Computed values

LaTeCl in P4/nmm, -2.4% uniaxial strain along [110] / AM05 / calculated smallest direct gap: 0.499 eV
SnSi4C5 in R3m, no. 160 / PBEsol (remark: doubtful: it includes the strain energy of another functional's geometry) / energy of formation: 0.1 eV/atom
LaCu2Ge2 in I4/mmm, no. 139 / PBE / density of states within about 0.2 eV of the Fermi level: 0.268 states/eV per atom
Ge3Si5 in Pmm2, no. 25, ε_biax = +1% in the (001) plane / r2SCAN / energy relative to the unstrained cell: 2.184 meV/atom / mean in-plane stress, positive in tension: 1.649 GPa
rock salt strontium monotelluride in Fm-3m, no. 225 / PBE / lattice constant a: 6.723 Å / density: 4.703 g/cm³ / mean distance to the nearest neighbour: 3.362 Å / shortest distance from Sr to its first shell of neighbours: 3.362 Å / longest distance from Sr to its first shell of neighbours: 3.362 Å; vs measured: a = 6.65 Å (rock salt), density = 4.83 g/cm³ (rock-salt)
Al2TeSe in R3m / PET-OMat-S+D3(BJ) (machine-learned potential) / bulk modulus: 27 GPa
titanium aluminium carbide 312 in P63/mmc, no. 194, ε_biax = -1% in the (0001) plane / PET-OMAD-S (machine-learned potential) / energy relative to the unstrained cell: 2.871 meV/atom / mean in-plane stress, positive in tension: -3.753 GPa
Pb2TeSe in P4/mmm, no. 123 / HSE06 / calculated smallest direct gap: 0.584 eV; vs measured: PbSe0.5Te0.5 (alloy, Fm-3m): band gap = 0.3 eV (300 K, optical gap)
Sc4AlBN6 in P3m1, no. 156 / PBEsol / energy of formation: -1.3 eV/atom
Cu2CoSiO4 in Pmn21, no. 31 / PBE+U / volume: 12 Å³/atom
InLiO in P4/mmm, -2.25% biaxial strain in the (001) plane, other dimensions held / SevenNet-l3i5 (machine-learned potential) / energy relative to the unstrained cell: 8.701 meV/atom / mean in-plane stress, positive in tension: -4.805 GPa
cubic zinc(II) sulfide / PBE / calculated smallest direct gap: 2.031 eV; vs measured: band gap = 3.8 eV (cubic, single crystal)